{"formula": "Ni", "measured": "ordered moment 0.6 μB (fcc, for Ni, 0 K, neutron diffraction)", "xc": "DFT (LDA)", "density of states within about 0.2 eV of the Fermi level [states/eV per atom]": 1.784, "mean Fermi velocity [10⁵ m/s]": 2.709, "spin polarisation near the Fermi level [%]": -79.75, "largest spin moment on one atom [μB]": 0.632}
{"formula": "SnPtS4", "sg": "P-3m1", "case": "+1.5% biaxial strain parallel to (0001)", "xc": "PET-OMAD-S+D3(BJ) (machine-learned potential)", "remark": "doubtful: it relaxed to a cell whose proportions differ from the given one's by over 8%", "energy relative to the unstrained cell [meV/atom]": 3.934, "mean in-plane stress, positive in tension [GPa]": 2.304}
{"formula": "rocksalt MgS", "case": "-2% biaxial strain parallel to (001)", "measured": "unstrained MgS (Fm-3m): volume 17.61 Å³/atom (diffraction)", "xc": "PET-OMAD-S (machine-learned potential)", "volume [Å³ per atom]": 16.8}
{"formula": "AgAl5Se8", "sg": "F-43m", "xc": "DFT (PBE)", "formation energy [eV per atom]": -0.74}